First-principles data

ferroelectric lithium tantalate, (11-20)-oriented surface, 5.2 Å thick layer by vdW-DF => CBM depth below vacuum 2.6 eV
InGa3AsPSb2 (Cm), (010) surface, 4.2 Å film by r2SCAN => CBM depth below vacuum 3.7 eV
Ga<sub>3</sub>NPAs (P3m1, trigonal), (11-20)-oriented surface, 5.6 Å thick layer by PBE => CBM depth below vacuum 4.4 eV
ordered Ga<sub>0.2</sub>Al<sub>0.8</sub>P (I-4, tetragonal), (100)-oriented surface, 4.3 Å thick layer by PBE => CBM depth below vacuum 5.0 eV
Bi<sub>3</sub>SbTe<sub>6</sub> (Cm, monoclinic), 2D form, 2-layer by PBEsol+D3(BJ) (remark: doubtful) => CBM depth below vacuum 4.4 eV
boron arsenide (P-6m2, hexagonal), 2D form, 2-layer by LDA (remark: doubtful) => CBM depth below vacuum 4.4 eV
ordered Hf<sub>0.5</sub>Zr<sub>0.5</sub>Se<sub>2</sub> (C2/m, monoclinic), 2D form, 2-layer by r²SCAN+rVV10 => CBM depth below vacuum 5.1 eV
GaAlN2 (P4/mmm), (110) surface, 4.1 Å film by rSCAN => CBM depth below vacuum 3.1 eV
SnBiSbTe4 (R3m), sheet, 2 layers by rev-vdW-DF2 (remark: doubtful) => CBM depth below vacuum 4.5 eV
ordered Mg<sub>0.5</sub>Cd<sub>0.5</sub>Se (P3m1, trigonal), (11-20)-oriented surface, 6.5 Å thick layer by LDA => CBM depth below vacuum 4.1 eV
gallium(II) sulfide (R3m, rhombohedral), 2D form, 2-layer by LDA => CBM depth below vacuum 4.2 eV
LiInSe2 (Pna21), (010) surface, 4.2 Å film by r2SCAN => CBM depth below vacuum 3.7 eV
tin dioxide (Pbca, orthorhombic), (010)-oriented surface, 9.7 Å thick layer by r2SCAN => CBM depth below vacuum 6.3 eV [experiment: SnO2 (P42/mnm): electron affinity 4.9 eV]
CdHgSTe (R3m), (11-20) surface, 4.5 Å film by PBE => CBM depth below vacuum 4.0 eV
SiMoN<sub>2</sub>H<sub>4</sub> (Amm2, orthorhombic), 2D form, 2-layer by rev-vdW-DF2 => CBM depth below vacuum 4.8 eV
Bi2Sb2S3Te3 (Cm), sheet, 1 layer by PBE+D3(BJ) (remark: doubtful) => CBM depth below vacuum 5.0 eV
GaAl<sub>2</sub>P<sub>3</sub> (I-4m2, tetragonal), (100)-oriented surface, 7.8 Å thick layer by LDA => CBM depth below vacuum 4.5 eV
rock-salt calcium selenide, (110)-oriented surface, 8.3 Å thick layer by PBEsol => CBM depth below vacuum 2.5 eV [experiment: CaSe (Fm-3m): electron affinity 2.32 eV (temperature dependence of conductivity and thermionic emission)]
zinc-blende cadmium selenide (F-43m, cubic), (110)-oriented surface, 17.2 Å thick layer by PBE0@PBE => CBM depth below vacuum 4.1 eV [experiment: CdSe (P63mc): electron affinity 4.87 eV (photoemission ionisation energy minus band gap)]
wurtzite boron nitride, (10-10)-oriented surface, 8.8 Å thick layer by PBE => CBM depth below vacuum 2.6 eV [experiment: BN (cubic, F-43m): electron affinity -0.3 eV]
In<sub>2</sub>AlP<sub>2</sub>Sb (Imm2, orthorhombic), (100)-oriented surface, 10.5 Å thick layer by HSE06@PBE => CBM depth below vacuum 4.0 eV
thallium lead iodide (Cmcm, orthorhombic), (110)-oriented surface, 13.1 Å thick layer by HSE03 => CBM depth below vacuum 3.5 eV
In5P4As (Imm2), (100) surface, 8.5 Å film by PBE0@PBE => CBM depth below vacuum 3.6 eV
chalcopyrite AGSe (I-42d, tetragonal), (110)-oriented surface, 4.2 Å thick layer by HSE06@PBE => CBM depth below vacuum 3.5 eV
alpha-sodium disulfide, (10-10)-oriented surface, 17.7 Å thick layer by LDA => CBM depth below vacuum 3.7 eV
3R-tungsten disulfide (R3m, rhombohedral), 2D form, 2-layer by PBE0@PBE (remark: doubtful) => CBM depth below vacuum 3.2 eV
HfSSe (P3m1, trigonal), 2D form, 2-layer by r²SCAN+rVV10 (remark: doubtful) => CBM depth below vacuum 5.0 eV
Sn2SeTe (C2/m), sheet, 2 layers by r²SCAN+rVV10 => CBM depth below vacuum 3.5 eV
CuPt-ordered Ga<sub>0.5</sub>Al<sub>0.5</sub>As, (11-20)-oriented surface, 10.2 Å thick layer by HSEsol => CBM depth below vacuum 4.2 eV
ordered CrBr<sub>1.5</sub>Cl<sub>1.5</sub>, 2D form by PBEsol (remark: doubtful) => CBM depth below vacuum 4.6 eV
ordered InSe<sub>0.5</sub>S<sub>0.5</sub> (Cm, monoclinic), 2D form, 2-layer by HSE06@PBE (remark: doubtful) => CBM depth below vacuum 4.3 eV
TiGe<sub>2</sub>O<sub>6</sub> (C2, monoclinic), (001)-oriented surface, 11.6 Å thick layer by PBEsol => CBM depth below vacuum 4.8 eV